* Al<sub>5</sub>Ga<sub>3</sub>N<sub>7</sub>As [Cm], neutral vacancy on the nitrogen sublattice (site 1 of 7), 32 atoms per supercell: HSE06 density of states within about 0.4 eV of the Fermi energy 0.077 states/eV per atom
* Sn<sub>3</sub>Zr<sub>5</sub>Si [P6<sub>3</sub>/mcm], gallium-on-silicon substitution, on 1 of 4 sublattice sites: r2SCAN density of states within about 0.4 eV of the Fermi energy 0.570 states/eV per atom
* VTi<sub>3</sub>Zr<sub>2</sub>C<sub>6</sub> [P4/mmm]: mBEEF density of states within about 0.4 eV of the Fermi energy 0.260 states/eV per atom
* Ta5Si3 [Fmmm], Fe substituting for Si (10-fold site), 1 in 12: HSE03 density of states within about 0.4 eV of the Fermi energy 0.284 states/eV per atom, electron spin polarization in an energy window around E<sub>F</sub> -11.92 %, cell spin magnetic moment 3.22 μ_B, maximum atom-resolved spin moment 3.173 μ_B
* MoVO<sub>5</sub> [P4/n], fluorine-on-oxygen substitution (1-fold site), 10% F doping: rVV10 density of states within about 0.4 eV of the Fermi energy 0.277 states/eV per atom, electron spin polarization in an energy window around E<sub>F</sub> 83.26 %, cell spin magnetic moment 2.998 μ_B, maximum atom-resolved spin moment 1.483 μ_B
* Mo<sub>2</sub>ZrSiC<sub>4</sub> [P3m1]: HISS density of states within about 0.4 eV of the Fermi energy 0.222 states/eV per atom
* Ti2GaC MAX phase [P63/mmc], Si substituting for Ga, 1 in 8: HSE06 density of states within about 0.4 eV of the Fermi energy 0.253 states/eV per atom
* Cu<sub>3</sub>Ag<sub>5</sub> [P4mm], zinc-on-copper substitution (site 1 of 3), on 1 of 12 sublattice sites: r2SCAN density of states within about 0.4 eV of the Fermi energy 0.279 states/eV per atom
* Mo<sub>3</sub>TaS<sub>7</sub>Te [P3m1], antimony-on-sulfur substitution (site 1 of 7), on 1 of 28 sublattice sites: rVV10 density of states within about 0.4 eV of the Fermi energy 0.219 states/eV per atom
* phi-Al<sub>10</sub>Mn<sub>3</sub>, cobalt-on-manganese substitution, on 1 of 6 sublattice sites: TM density of states within about 0.4 eV of the Fermi energy 0.454 states/eV per atom, electron spin polarization in an energy window around E<sub>F</sub> -3.39 %, cell spin magnetic moment 7.156 μ_B, maximum atom-resolved spin moment 1.672 μ_B
* MoNb<sub>3</sub>Hf<sub>2</sub>N<sub>6</sub> [Amm2]: r2SCAN+SOC density of states within about 0.4 eV of the Fermi energy 0.326 states/eV per atom
* SrY2Sn9 [P4/mmm]: r2SCAN density of states within about 0.4 eV of the Fermi energy 0.449 states/eV per atom
* L12 GaFe<sub>3</sub>: BEEF-vdW density of states within about 0.4 eV of the Fermi energy 0.603 states/eV per atom, electron spin polarization in an energy window around E<sub>F</sub> -44.11 %, maximum atom-resolved spin moment 2.399 μ_B; vs measured: GaFe3 (Fm-3m): ordered moment 2.5 μB (for Fe)
* TiNb7Al4C4 [P3m1], Ge substituting for C (site 2 of 4), 6.25% Ge: vdW-DF3-opt1 density of states within about 0.4 eV of the Fermi energy 0.382 states/eV per atom
* Ni3GaB [R-3m]: HSE06 density of states within about 0.4 eV of the Fermi energy 0.368 states/eV per atom
* Fe<sub>9</sub>Nb<sub>2</sub>Zr [R-3m], neutral nitrogen interstitial, 36 atoms per supercell: r2SCAN density of states within about 0.4 eV of the Fermi energy 0.769 states/eV per atom, electron spin polarization in an energy window around E<sub>F</sub> -10.03 %, cell spin magnetic moment 50.3 μ_B, maximum atom-resolved spin moment 2.460 μ_B
* Ru2Ni5Ge2Si2 [P3m1], Pt substituting for Ni (next to 1 Ge, 3 Ni, 6 Ru and 4 Si), 1 in 15: optB88-vdW density of states within about 0.4 eV of the Fermi energy 0.593 states/eV per atom
* InTe [Fm-3m]: LDA density of states within about 0.4 eV of the Fermi energy 0.415 states/eV per atom
* TaNbN2 [P-3m1]: PBEsol density of states within about 0.4 eV of the Fermi energy 0.278 states/eV per atom
* GaZr<sub>4</sub>Sb [P4/mcc]: PBEsol density of states within about 0.4 eV of the Fermi energy 0.680 states/eV per atom
* WNbCu₆Te₈ [P-4m2, No. 115], neutral Te_Cu center (site 2 of 3), 32-atom simulation cell: HSE06 (remark: doubtful: a missing or small moment may come from starting with too little spin, or none) density of states within about 0.4 eV of the Fermi energy 0.228 states/eV per atom
* half-Heusler SnPtMg, neutral vacancy on the tin sublattice, 24 atoms per supercell: HSE06 (remark: doubtful) density of states within about 0.4 eV of the Fermi energy 0.351 states/eV per atom
* Al<sub>6</sub>PtBa [P4/mmm]: MS1 density of states within about 0.4 eV of the Fermi energy 0.292 states/eV per atom
* Y2Pt4GeSi3 [P-4m2]: r2SCAN density of states within about 0.4 eV of the Fermi energy 0.444 states/eV per atom
* 211 MAX phase AlTi<sub>2</sub>C: optB86b-vdW density of states within about 0.4 eV of the Fermi energy 0.405 states/eV per atom
* ZnIr<sub>6</sub>La<sub>2</sub> [P-3m1]: PBEsol density of states within about 0.4 eV of the Fermi energy 0.895 states/eV per atom
* L12 Ir<sub>3</sub>Nb, aluminum-on-niobium substitution, on 1 of 8 sublattice sites: r2SCAN+D3(BJ) density of states within about 0.4 eV of the Fermi energy 0.435 states/eV per atom
* Ti<sub>2</sub>Hf<sub>5</sub>C<sub>7</sub> [C2/m], neutral vacancy on the hafnium sublattice (site 1 of 3), 42 atoms per supercell: r2SCAN density of states within about 0.4 eV of the Fermi energy 0.248 states/eV per atom
* Ti5Nb3C4 [Cm], neutral Ti vacancy (site 3 of 4), 24-atom cell: r2SCAN density of states within about 0.4 eV of the Fermi energy 0.521 states/eV per atom
* Al<sub>6</sub>Ni<sub>5</sub>Pt [Pmmm], neutral vacancy on the nickel sublattice (site 3 of 3), 24 atoms per supercell: MS-B86bl density of states within about 0.4 eV of the Fermi energy 0.395 states/eV per atom
* Pt<sub>3</sub>VLa<sub>2</sub>Si<sub>4</sub> [P-4m2], neutral platinum self-interstitial, 30 atoms per supercell: r2SCAN (remark: doubtful) density of states within about 0.4 eV of the Fermi energy 0.438 states/eV per atom, electron spin polarization in an energy window around E<sub>F</sub> 3.19 %, cell spin magnetic moment 2.26 μ_B, maximum atom-resolved spin moment 1.928 μ_B
* BiNi<sub>2</sub>Y<sub>5</sub> [Fmmm]: vdW-DF2 density of states within about 0.4 eV of the Fermi energy 1.076 states/eV per atom